DFT results

According to hybrid DFT (HSE06), tungsten oxide (WO2) (I4/mmm, tetragonal) (remark: doubtful: it includes the strain energy of another functional's geometry) has a formation energy per atom of -1.23 eV per atom. In the lab, WO2 (P21/c) shows a formation enthalpy of -563 kJ/mol, or -1.95 eV/atom (298 K).
At the DFT (r2SCAN) level, AgSeF6 (Fm-3m, cubic) (remark: without LO-TO splitting) shows a highest optical phonon frequency at Γ of 474 cm^-1.
According to HSE06+D3, Sc2H2IBr3 (P3m1, trigonal) has a volume of 20.8 Å³ per atom.
At the GFN1-xTB (tight binding) level, Ga2Al2As3Sb (Cmm2, orthorhombic) (+1% axial strain in the [010] direction) shows a lowest zone-centre optic mode frequency (negative when imaginary) of 38.42 cm^-1.
At the DFT (r2SCAN) level, Zr2CoNi (P21/m) (+1% biaxial strain in the (001) plane) shows a unit-cell parameter a of 5.278 Å, a b of 4.074 Å, a lattice constant c of 6.435 Å, a mass density of 7.622 g/cm^3, an avg. NN distance rNN of 2.638 Å and a shortest Co–X distance (X in the first shell) of 2.630 Å.
According to DFT-PBEsol, lead germanide (PbGe) (P6_3mc, hexagonal) (remark: metallic, and in good metals electrons carry most of the heat; the lattice part leaves out scattering by electrons, so may be too high) has a lowest zone-centre optic mode frequency (negative when imaginary) of 21.50 cm^-1, a lattice thermal conductivity (κxx + κyy + κzz)/3 at room temperature of 8.845 W/(m·K), a κL perpendicular to c at room temperature of 8.617 W/(m·K) and an average lattice thermal conductivity of the isotopically pure crystal at room temperature of 9.006 W/(m·K).
At the DFT (r2SCAN) level, HgZn3SeTe3 (Pmm2, orthorhombic) (+2.25% shear deformation between [100] and [010]) shows a lowest zone-centre optic mode frequency (negative when imaginary) of 27.16 cm^-1.
According to DFT (r2SCAN), titanium iridium nickel germanide (TiIrNiGe) (I-4m2, tetragonal) has a formation energy per atom of -0.57 eV per atom.
At the DFT (r2SCAN) level, scheelite-type CaMoO4 (I41/a) (+3% uniaxial strain along [110], other dimensions held) (remark: without LO-TO splitting) shows a highest optical phonon frequency at Γ of 887 cm^-1. When unstrained CaMoO4 (I41/a) is measured, the highest zone-centre phonon is 879 cm⁻¹ (spontaneous Raman).
At the DFT-PBEsol level, titanium niobium gallium carbide (TiNb2GaC3) (R3m, rhombohedral) shows a density of states within about 0.2 eV of the Fermi energy of 0.633 states/eV per atom.
According to DFT (r2SCAN), HfTa3C2N2 (P3m1, trigonal) has a calculated E_gap of 0.00 eV.
According to AM05, WNi3 (R-3m) has a magnetic moment of 0.39 Bohr magnetons per atom.
At the HSEsol+SOC level, intermetallic BaIn2Ga2 (I4/mmm, tetragonal) (at p = 6 GPa) (remark: without LO-TO splitting) shows a highest optical phonon frequency at Γ of 259 cm^-1.
At the DFT-PBEsol level, L12 Ag3In (+0.5% axial strain in the [111] direction) (remark: doubtful: the k-mesh, or the interpolation on it, may be too coarse) shows a lowest zone-centre optic mode frequency (negative when imaginary) of 96.65 cm^-1.
At the DFT-PBEsol level, intermetallic YRuIn5 (P4/mmm, tetragonal) shows a C33 of 127.7 GPa, a C44 of 46.40 GPa, a Poisson's ratio (Voigt–Reuss–Hill average) of 0.282, a vL (polycrystal) of 4.118 km s⁻¹, a S-wave velocity of the polycrystalline material of 2.267 km s⁻¹ and a Debye characteristic temperature from elastic data of 267.3 K.
At the DFT (LDA) level, BiFeB2O6 (R-3, rhombohedral) (lattice parameters set to YFeB2O6 values) shows a magnetic moment of 0.50 Bohr magnetons per atom.